ordered GaP₀.₅As₀.₅ in No. 8 by LDA → calculated band gap 0.87 eV [measured: GaP0.5As0.5 (alloy, F-43m): band gap 2.0 eV (300 K)]
LiZrIrPb in F-43m by mTASK → electron effective mass 0.38 m_e
WMoSSe₃ in No. 31 by LDA (remark: doubtful: it includes the strain energy of another functional's geometry) → formation energy -0.76 eV/atom
PbTiSe₃ in No. 2 by HSE06 → formation energy -0.90 eV/atom
V₂S₃ in No. 167 by r2SCAN → lowest optical phonon at the zone centre (negative if imaginary) 112.4 cm⁻¹
Ag₂CdPbO₄ in No. 121 by HSE06 → volume 17.3 Å³/atom
InAlBSb3 in Pmn21 by r2SCAN → lowest optical phonon at the zone centre (negative if imaginary) 36.52 cm⁻¹
AgAuAl₂O₄ in No. 187 by PBEsol → volume 11.0 Å³/atom
Sc4In2CN in P-3m1 by PET-MAD-S 1.6 (machine-learned potential) → bulk modulus 81 GPa
Y₂IrNi₃ in No. 166 by revTPSS → volume 15.5 Å³/atom
RbTaSe2 in P-6m2 by SCAN → volume 23.5 Å³/atom
Sc₂RuCo in No. 225 by LDA → calculated band gap 0.00 eV
ordered TiIn₀.₅Ga₀.₅ in No. 123 by PBEsol → lowest optical phonon at the zone centre (negative if imaginary) 105.1 cm⁻¹
defect chalcopyrite MnGa₂Se₄ by PBEsol (remark: without LO-TO splitting) → highest zone-center phonon 245 cm-1 [measured: highest zone-centre phonon 255.3 cm⁻¹ (single crystal, 295 K, polarised Raman)]
Ca₃CoC₄ in No. 12, biaxial ε_∥ = +1%, (100) plane by r2SCAN → density of states within about 0.2 eV of the Fermi level 0.299 states/eV per atom, energy relative to the unstrained cell 0.819 meV/atom, mean in-plane stress, positive in tension 0.817 GPa
Pt₅In in No. 189, biaxial ε_∥ = +1.6%, (0001) plane by HSE06 → calculated band gap 0.00 eV
V₅Pb in No. 65 by PET-OMat-S (machine-learned potential) → bulk modulus 150 GPa
FeCo4Al3 in P4/mmm by MACE-MPA-0 (machine-learned potential) (remark: without LO-TO splitting) → highest zone-center phonon 367 cm-1
Sc4La3BiO12 in P1 by MACE-MPA-0 (machine-learned potential) → formation energy -3.38 eV/atom
BaScAgSe3 in Cmcm by PET-OMAD-S (machine-learned potential) → bulk modulus 51 GPa
Ti₃Sn in No. 221 by PBEsol+SOC → calculated band gap 0.00 eV
Sn₂Ge₃SeTe₄ in No. 44 by SOGGA → formation energy -0.18 eV/atom
MgHfIrGa in No. 216 by MACE-MPA-0+D3(BJ) (machine-learned potential) → volume 16.0 Å³/atom
Zn2GeTe4 in I-42m by r2SCAN → volume 31.0 Å³/atom